Simulation summary

Within HSE06, CaMg2CdO4 (No. 65) ((001) plane strained biaxially by -3%) is found to have a calculated bandgap energy of 3.91 eV.

Within PBEsol, Cu3Co4Ge2 (No. 164) is found to have a c13 of 122.3 GPa, a c33 of 356.8 GPa, a c44 of 65.30 GPa, a largest local magnetic moment (spin contribution) of 0.799 μB, a Poisson's ratio νH in the Hill approximation of 0.345 and an aggregate compressional wave velocity VP of 5.621 km s⁻¹.

Within r²SCAN, K2ScRuO6 (No. 38) (lattice parameters set to K2TiRuO6 values) is found to have a magnetic moment of 0.09 μB per atom.

Within PBEsol, LaSeO3H (No. 11) is found to have a wavenumber of the lowest-lying optical phonon at the Brillouin zone centre (negative if imaginary) of 35.59 1/cm, an average ε∞ of 3.499 and a directionally averaged long-wavelength refractive index of 1.871.

MoNi3 (No. 47) (lattice parameters set to MoPt3 values) was studied in PET-OMat-S (machine-learned potential), where its wavenumber of the lowest-lying optical phonon at the Brillouin zone centre (negative if imaginary) equals -68.65 1/cm.

Sc3CPb (Pm-3m) (on the lattice of Sc3BPb) was studied in PBEsol, where its density of states within about 0.2 eV of the Fermi energy equals 0.557 states/eV per atom.

Within DD-RSH-CAM, RbAu2SbSe4 (I222) (at 1.5 GPa) is found to have a calculated bandgap energy of 1.73 eV.

Within PBEsol, Cs4Na2PAs (No. 187) is found to have a calculated bandgap energy of 0.43 eV.

Within HSE06, RbK2CuSe2 (No. 139) is found to have an absorption edge at α = 10 μm⁻¹ of 4.094 eV, a reflectivity R(λ = 589 nm) of 9.612 %, a RI at 589 nm of 1.899, an imaginary refractive index (589 nm) of 0.000, a RI at 193 nm of 1.167 and an imaginary refractive index (193 nm) of 1.062.

zincblende cadmium(II) selenide (No. 216) ((110) plane strained biaxially by +1.2%) was studied in PBEsol+D3(BJ), where its average volume per atom equals 27.5 Å³/atom. In experiments on unstrained CdSe (P63mc), the volume is 28.05 Å³/atom (diffraction).

Within PET-OMat-S (machine-learned potential), Cd6S3Se2Te (R3m) is found to have a wavenumber of the lowest-lying optical phonon at the Brillouin zone centre (negative if imaginary) of 20.81 1/cm, an average lattice thermal conductivity at 300 K of 3.907 W m-1 K-1, a lattice thermal conductivity κ⊥ (normal to c) at 300 K of 4.111 W m-1 K-1, a lattice thermal conductivity in the c direction at 300 K of 3.500 W m-1 K-1 and a mean κ_lat of the monoisotopic crystal at T = 300 K of 3.972 W m-1 K-1.

Within N12, CdHg4Se5 (No. 82) is found to have a calculated bandgap energy of 0.00 eV.